Computed values

Mg2GeO2Se2 (Cm), on the lattice of Mg2GeO2S2; PBE+D3(BJ) (remark: doubtful: the gap is so narrow that the bands may be crossed or inverted); computed electronic band gap 0.1 eV
Ga4P2AsSb (Pmm2); GW (G0W0 from PBE); computed electronic band gap 0.9 eV
half-Heusler TaFeSb, -1.5% uniaxial strain along [110]; LDA+SOC; computed electronic band gap 0.7 eV; vs experiment: unstrained TaFeSb (F-43m): band gap 0.53 eV (room-temperature FTIR reflectance)
Na3V6N11 (P4bm), +3.6% biaxial strain in the (100) plane, other dimensions held; r2SCAN0; computed electronic band gap 2.3 eV
TiWRh2 (P4/mmm); TPSS; computed electronic band gap 0.0 eV
CsO3Cl (Pmn21); DFT-PBE; computed electronic band gap 5.3 eV
In4PAs3 (P-43m), +0.8% uniaxial strain along [111]; DFT (LDA); computed electronic band gap 0.0 eV
gold(I) iodide (P63mc); DFT-r2SCAN (remark: doubtful: so small a gap may close between the k-points); computed electronic band gap 0.0 eV